First-principles data

Q: What does PBE0 give for CsBiF6 (space group P3m1, No. 156)?
A: The theoretical band gap Eg is 6.62 eV.

Q: What does HSE06 give for Sr2Lu4Hg3O11 (space group R-3m, No. 166)?
A: The theoretical band gap Eg is 3.30 eV.

Q: What does HSE06 give for Cs2AgAuF6 (space group I4/mmm, No. 139)?
A: The theoretical band gap Eg is 1.14 eV.

Q: What does HSE06 give for Sr2Sb2O2S3 (space group C2/c)?
A: The theoretical band gap Eg is 2.61 eV.
In experiments on Sr2Sb2O2S3 (P21/c), the band gap is 2.44 eV (powder, diffuse reflectance).